Formula  Space group  Case  Method  Remark  Calculated electronic band gap [eV]  experiment
rutile TiO2  -  +2% strain along the [001] axis, no transverse cell relaxation  HSE06 hybrid DFT  -  3.26  unstrained TiO2 (rutile, P42/mnm): band gap = 3.05 eV (approximate)
Ca2 O6 Pb1 Ti1  P4/mmm, No. 123  -  HSEsol  -  1.26  -
Al1 Ga1 N4 Sc2  R3m, No. 160  -  DFT (PBEsol)  -  0.68  -
O6 Si2 Sn1  C2, No. 5  -  r2SCAN meta-GGA  -  4.07  -
Ba5 P4  Pnma, No. 62  +1.6% strain along the [001] axis, no transverse cell relaxation  B3LYP  -  2.26  -
Se2 Zr1  Pca21, No. 29  -  HSE06@PBE  -  1.36  Se2 Zr1 (1T, P-3m1): band gap = 1.2 eV
S1 Te1 Zn2  P3m1, No. 156  -  HSE06+D3(BJ)  -  1.41  ZnS0.5Te0.5 (alloy): band gap = 2.36 eV
ScInAlN3  I4mm  +1% uniaxial strain along [110]  DFT (PBEsol)  -  0.77  -
Se1 Sn2 Te1  R-3m, No. 166  -  PBE0  doubtful: the step to a band edge, which was taken from another method's bands, may not hold here  0.00  -
TiMo3Se8  Imm2  -  HSE06 hybrid DFT  -  0.00  -
rock-salt ScP  -  -  HSE06 hybrid DFT  -  0.00  band gap = 1.1 eV
Hg6 S1 Se2 Te3  P3m1, No. 156  -  DFT (PBEsol)  -  0.00  -
F6 Fe1 K2 Li1  P-3m1, No. 164  -  DFT (PBE)  doubtful  1.57  -
B1 Ga1 K2 O4  F-43m, No. 216  2.5 GPa  SCAN  -  4.28  -
cubic perovskite PbTiO3  -  12 GPa  GLLB-SC  -  2.96  -
Mo1 S1 Te3 W1  P3m1, No. 156  -1% strain applied along the [1-100] axis  vdW-DF  -  0.36  -
Mo1 Se4 Ti1  P-3m1, No. 164  -  GFN1-xTB (tight binding)  doubtful: it relaxed to a cell whose proportions differ from the given one's by over 8%  0.00  -
BrF3  Cmc21  -  GW (G0W0 from PBE)  -  5.13  -
Al1 Ga1 Sb2  Cm, No. 8  +2.4% strain applied along the [100] axis  DFT (PBE)  -  0.62  -
GeTiO4  F-43m  -  HSE06 hybrid DFT  -  6.13  -
As3 In4 P1  Cmm2, No. 35  +2.4% (100) biaxial strain  HSEsol  doubtful: the step to a band edge, which was taken from another method's bands, may not hold here  0.00  -
B-Ta2O5  C2/c, No. 15  6 GPa  HSE06@PBE  -  5.14  Ta2O5 (phase not stated) at ambient pressure: band gap = 4.0 eV (approximate)
Sc4O3Se3  P2/m  -  DFT (PBE)  -  0.33  -
Pt1 S5 Se1 Sn2  Cm, No. 8  -  r²SCAN+rVV10  -  1.00  -